- rhombohedral Mg$_{3}$Rh$_{3}$Bi (R-3m, rhombohedral): r2SCAN average volume per atom 17.7 Å3/atom
- orthorhombic Ca$_{2}$NiAlO$_{5}$ (Ima2, orthorhombic): r2SCAN average volume per atom 11.5 Å3/atom
- cubic BaPd$_{3}$S$_{4}$ (Pm-3n, cubic): r2SCAN+rVV10 average volume per atom 19.9 Å3/atom
- orthorhombic ZrIrZn (Cmcm, orthorhombic): PBEsol average volume per atom 16.7 Å3/atom
- orthorhombic ZrFeP (Pnma, orthorhombic): r2SCAN+rVV10 average volume per atom 14.4 Å3/atom
- tetragonal Mg$_{2}$SnSe$_{4}$ (I-4, tetragonal): r2SCAN+rVV10 average volume per atom 27.5 Å3/atom
- triclinic Ag$_{5}$Au$_{3}$S$_{4}$ (P1, triclinic): r2SCAN average volume per atom 22.7 Å3/atom
- monoclinic LiVMoO$_{6}$ (P2$_{1}$/m, monoclinic): HSE06 average volume per atom 11.8 Å3/atom
- AgCuHgSnSe4 (I-4): r2SCAN+rVV10 average volume per atom 25.9 Å3/atom
- HfTe4 (P21/m): r2SCAN+rVV10 average volume per atom 33.2 Å3/atom
- Pb2ZrTiO6 (P4mm): r2SCAN+rVV10 average volume per atom 13.6 Å3/atom
- Fe2VSi (Fm-3m): r2SCAN average volume per atom 11.2 Å3/atom; vs measured: volume 11.15 Å³/atom (diffraction)
- monoclinic barium gallate (P2$_{1}$/c, monoclinic): r2SCAN average volume per atom 15.7 Å3/atom
- rhombohedral Ga$_{3}$O$_{3}$(AsO$_{4}$) (R3m, rhombohedral): r2SCAN average volume per atom 11.6 Å3/atom
- orthorhombic CdGe$_{2}$Te$_{3}$ (Immm, orthorhombic): r2SCAN+rVV10 average volume per atom 26.6 Å3/atom
- orthorhombic HgIn$_{2}$Se$_{3}$ (Pmma, orthorhombic): r2SCAN+rVV10 average volume per atom 31.1 Å3/atom
- monoclinic CuMgV$_{2}$O$_{7}$ (Cc, monoclinic): r2SCAN average volume per atom 13.4 Å3/atom
- monoclinic Sb$_{3}$O$_{2}$F$_{5}$ (P2/c, monoclinic): r2SCAN+rVV10 average volume per atom 16.3 Å3/atom; vs measured: volume 16.76 Å³/atom (diffraction)
- monoclinic Ag$_{24}$RuP$_{23}$S$_{24}$ (Cm, monoclinic): r2SCAN average volume per atom 20.8 Å3/atom
- rhombohedral Sc$_{3}$Zr$_{2}$N$_{4}$ (R-3m, rhombohedral): r2SCAN average volume per atom 13.2 Å3/atom
- cubic La$_{3}$Cu$_{3}$Sb$_{4}$ (I-43d, cubic): r2SCAN average volume per atom 24.2 Å3/atom
- tetragonal Dy$_{2}$MgSi$_{2}$ (P4/mbm, tetragonal): r2SCAN average volume per atom 21.6 Å3/atom; vs measured: volume 21.36 Å³/atom (diffraction)
- triclinic Rb$_{2}$MgMoO$_{2}$(PO$_{4}$)$_{2}$ (P1, triclinic): r2SCAN average volume per atom 14.5 Å3/atom
- SnGeTe2 (R3m), no spin: r2SCAN average volume per atom 30.5 Å3/atom
- monoclinic NbIr$_{8}$As$_{23}$ (Pm, monoclinic), spin polarisation off: r2SCAN average volume per atom 19.5 Å3/atom
- monoclinic Bi$_{5}$Cu$_{4}$S$_{10}$ (C2/m, monoclinic): r2SCAN average volume per atom 22.0 Å3/atom; vs measured: volume 22.17 Å³/atom (diffraction)
- monoclinic RbTlZrSe$_{3}$ (P2$_{1}$/m, monoclinic): r2SCAN+rVV10 average volume per atom 29.3 Å3/atom
- monoclinic Ba$_{2}$VS$_{4}$ (P2$_{1}$/m, monoclinic): r2SCAN+rVV10 average volume per atom 27.0 Å3/atom
- cubic PrThCo$_{4}$ (F-43m, cubic), spin polarisation off: r2SCAN average volume per atom 15.5 Å3/atom
- RbNdTe4 (P4/nbm): r2SCAN+rVV10 average volume per atom 36.3 Å3/atom; vs measured: volume 36.10 Å³/atom (diffraction)
- orthorhombic YPd (Cmcm, orthorhombic): r2SCAN+rVV10 average volume per atom 22.0 Å3/atom
- trigonal zirconium tungstate (P-3m1, trigonal): rev-vdW-DF2 average volume per atom 16.5 Å3/atom; vs measured: ZrW2O8 (P213): volume 17.44 Å³/atom (diffraction)